First-principles data

## yttrium zirconium nitride (YZr$_4$N$_4$) in C2/m
DFT (r2SCAN) results
total magnetic moment per atom: 0.00 Bohr magnetons per atom

## In3SnI5 in P212121, (111) surface
r2SCAN+rVV10 results
remark: perhaps lowered by a distortion
surface energy γ: 0.23 J m⁻²

## CdAs2 in I4122, (110) surface
DFT (r2SCAN) results
surface energy γ: 0.60 J m⁻²

## Mg$_2$Al$_2$Se$_4$S in P3m1, carriers: holes
PBEsol, with the gap widened to HSE06's results
high-frequency dielectric constant with the band gap corrected to the HSE06 value: 5.4
static dielectric constant ε$_0$ with a scissor correction to the HSE06 gap: 9.9

## lead indium sulfide (PbIn$_2$S$_4$) in Pnma
r2SCAN+rVV10 results
κ$_{lat}$ along the a axis at 300 K from the phonon Boltzmann equation in r2SCAN: 0.62 W/m-K
r2SCAN lattice thermal conductivity κ$_L$ in the b direction at 300 K from the phonon Boltzmann equation: 1.04 W/m-K
κ$_L$ along c at 300 K (r2SCAN-BTE): 0.60 W/m-K
MFP below which phonons contribute 50% of κ$_{lat}$ at 300 K (r²SCAN, BTE): 3.0 nm
average lattice thermal conductivity κ$_L$ at 300 K without isotope scattering (Boltzmann transport equation, r2SCAN): 0.76 W/m-K
relative weight of four-phonon processes in the scattering of heat-conducting phonons at 300 K (r2SCAN Boltzmann transport): 19.4 %

## MoF3 in R-3c
HSE06 with independent particles results
HSE06 Abbe number: 37.7
electronic dielectric constant ε$_∞$ (HSE06, IPA): 2.58
α$_{HSE06}$(193 nm): 6.37 per μm

## Ta3Ni7 in C2/m
r2SCAN+rVV10, with independent particles results
film extinction coefficient at 193 nm: 2.48
refractive index n of the film at 193 nm: 1.15

## Ag$_3$SbS$_4$ in Pmn2$_1$
DFT (r2SCAN) results
modulus of rigidity (G): 12 GPa
Young modulus: 33 GPa

## bismuth telluride (Bi$_8$Te$_3$) in R$\bar{3}$m
HSE06 with spin-orbit coupling results
SOC-included electronic gap at the HSE06 level: 0.00 eV
HSE06 topologically non-trivial gap: 0.00 eV

## cubic gallium phosphide
r2SCAN's bands fitted to HSE06's (with spin-orbit coupling) results
electronic band gap used (HSE06 hybrid functional, spin-orbit effects included): 2.22 eV

## monoclinic AuPd8Te2 in C2/m, monoclinic
DFT (r2SCAN) results
total magnetic moment per atom: 0.00 Bohr magnetons per atom

## Ti6In2O in C2/m
DFT (r2SCAN) results
D$_{calc}$: 6.03 g/cc
energy above the convex hull of competing phases: -31 meV atom⁻¹
cohesive energy: 4.81 eV/atom
total density of states (TDOS) at E$_F$: 0.47 per eV per atom

## magnesium mercury zinc sulfide (Mg$_2$HgZnS$_4$) in I$\bar{4}$2m
hybrid DFT (HSE06) results
theoretical lowest direct bandgap: 2.83 eV
theoretical E$_{gap}$ with SO coupling: 2.81 eV

## potassium strontium niobium oxide (KSrNb$_2$O$_6$) in P4/mmm
r2SCAN+rVV10, for the best-conducting or the mean polarisation results
lowest plasmon energy for the electric field along the most conductive direction or averaged over directions: 1.83 eV

## alpha-zinc orthovanadate
DFT (r2SCAN) results
high-frequency dielectric constant ε$_∞$ (r2SCAN): 4.59

## D022 tantalum trialuminide
DFT (r2SCAN) results
cell volume per atom: 15.6 Å³ per atom
lab value: volume 15.75 Å³/atom (293 K, diffraction)

## indium aluminum nitride (In$_3$AlN$_4$) in Cm
r2SCAN+rVV10 results
E$_{form}$: -0.47 eV/atom

## copper gallium tin sulfide (CuGaSnS$_4$) in I$\bar{4}$, temperature: 300
Boltzmann equation in PBEsol results
mean κ$_L$ at 300 K (BTE, PBEsol): 9.12 W/m-K
PBEsol Boltzmann-transport lattice thermal conductivity κ$_l$ along the lowest-κ direction at 300 K: 8.10 W/m-K
lattice thermal conductivity anisotropy κ$_{max}$/κ$_{min}$ at 300 K (PBEsol, BTE): 1.38
mean relative phonon linewidth at 300 K (BTE, PBEsol): 1.24 %
coherence fraction κ$_C$/κ$_L$ at 300 K (PBEsol, BTE): 0.82 %

## nickel hafnium chloride (NiHfCl$_6$) in P$\bar{3}$1c, (0001)-oriented surface
r2SCAN+rVV10 results
IP: 7.78 eV

## yttrium ruthenium germanide (YRu$_2$Ge$_2$) in I4/mmm
DFT (r2SCAN) results
E$_{form}$: -0.70 eV/atom

## LiCaMgSiN$_3$ in C2/m
r2SCAN, harmonic results
lowest Γ-point optical phonon frequency (r2SCAN, negative if imaginary): 96 cm⁻¹
highest Γ-point phonon frequency without LO-TO splitting (r2SCAN): 937 cm⁻¹
lowest cell-doubling phonon frequency (r2SCAN, negative if imaginary): -5 cm⁻¹
highest lattice vibrational frequency from the r2SCAN meta-GGA: 990 cm⁻¹

## Sr2ZnSi2O7 in P-421m
DFT (r2SCAN) results
frequency of the highest optical mode at q = 0 neglecting LO–TO splitting: 1008 cm⁻¹
wavenumber of the most intense Raman band in the 120–400 cm⁻¹ region: 314 cm⁻¹
Raman efficiency of the most intense line between 120 and 400 cm⁻¹: 11.9 10⁻⁹ per cm and steradian
peak area of the strongest Raman mode in the 120–400 cm⁻¹ region normalized to the area of the entire spectrum: 14 %
total Raman efficiency S$_{tot}$ in the 120–400 cm⁻¹ window without LO lines: 28.6 10⁻⁹ per cm and steradian
lab value: highest zone-centre phonon 1007 cm⁻¹ (powder, FT-IR absorption in KBr discs)

## ScZr2N3 in P-3m1
DFT (r2SCAN) results
cell volume per atom: 11.8 Å³ per atom

## calcium vanadium oxide (Ca$_6$VO$_8$) in Fm$\bar{3}$m
hybrid DFT (HSE06) results
theoretical lowest direct bandgap: 3.03 eV